Ti2Sn (P-62m) was studied in PBEsol+DMFT, where its theoretical band-gap energy equals 0.00 eV.
Within HSE03, V4InAlC2 (P-6m2, No. 187) is found to have a theoretical band-gap energy of 0.00 eV.
YScAl2O6 (R-3, No. 148) was studied in DD-RSH-CAM, where its theoretical band-gap energy equals 8.42 eV.
Within PBE0, 2H-YCuO2 (under biaxial strain of +1.6% in the (10-10) plane) is found to have a theoretical band-gap energy of 4.73 eV. In experiments on unstrained YCuO2 (phase not stated), the optical gap is 3.5 eV.
Within HSE06, TlInCl3 (R3) (+0.75% biaxial strain in the (0001) plane) is found to have a theoretical band-gap energy of 2.73 eV.
Within rev-vdW-DF2, KScSe2 (P-3m1, No. 164) is found to have a theoretical band-gap energy of 1.36 eV.
Within r²SCAN+SOC, CdAu2Ag6Zn3 (C2/m, No. 12) is found to have a theoretical band-gap energy of 0.00 eV.
Within HSE06, W2Ta (Cmcm, No. 63) is found to have a theoretical band-gap energy of 0.00 eV.
Within r²SCAN+D3(BJ)-ATM, ordered Na1.75Li0.25S (Pm, No. 6) is found to have a theoretical band-gap energy of 3.17 eV.
Na2ThBr6 (P-31m) was studied in rVV10, where its theoretical band-gap energy equals 3.74 eV.
Within r²SCAN+SOC, TiW4 (R-3m) (on the lattice of TiTa4) is found to have a theoretical band-gap energy of 0.00 eV.
Within DD-RSH-CAM, Cs2MgPbSe4 (I-42m, No. 121) is found to have a theoretical band-gap energy of 2.76 eV.
Within r2SCAN, Ti3S (R-3c, No. 167) is found to have a theoretical band-gap energy of 0.00 eV. In experiments on Ti3S (phase not stated), the band gap is 0 eV (metallic, no gap).
In3Ga4P4As3 (R3m, No. 160) was studied in HSE12s, where its theoretical band-gap energy equals 0.85 eV.
Ti4ZrN4 (I4/m) (-4.5% biaxial strain in the (001) plane, other dimensions held) was studied in rev-vdW-DF2, where its theoretical band-gap energy equals 0.00 eV.
BeZnSnPbBi4 (I-4, No. 82) was studied in HSE06, where its theoretical band-gap energy equals 0.00 eV.
Within evGW@r²SCAN, strontium telluride (Pm-3m, No. 221) (same cell size and shape as BaTe) is found to have a theoretical band-gap energy of 2.01 eV. In the lab, unstrained SrTe (Fm-3m) shows a smallest direct gap of 3.6 eV (optical spectroscopy).
MgCd2Zn2Se5 (Imm2, No. 44) was studied in TM, where its theoretical band-gap energy equals 1.29 eV.
Within HSE06, L21 HfCo2Ga is found to have a theoretical band-gap energy of 0.00 eV.
Within GW (G₀W₀@HSE06), ordered Sc0.5Al0.5N (P-4m2, No. 115) is found to have a theoretical band-gap energy of 3.70 eV.
YAsS2 (Cm, No. 8) was studied in LDA, where its theoretical band-gap energy equals 0.97 eV.
Within HSE06, L10 iron platinum (uniaxial [100] strain of +3%) is found to have a theoretical band-gap energy of 0.00 eV.
γ-H4NBr (under uniaxial strain of +1.5% in the [100] direction, other dimensions fixed) was studied in B3LYP (remark: doubtful: the step to a band edge, which was taken from another method's bands, may not hold here), where its theoretical band-gap energy equals 5.81 eV.
Within WC, V2Ru (C2/m, No. 12) is found to have a theoretical band-gap energy of 0.00 eV.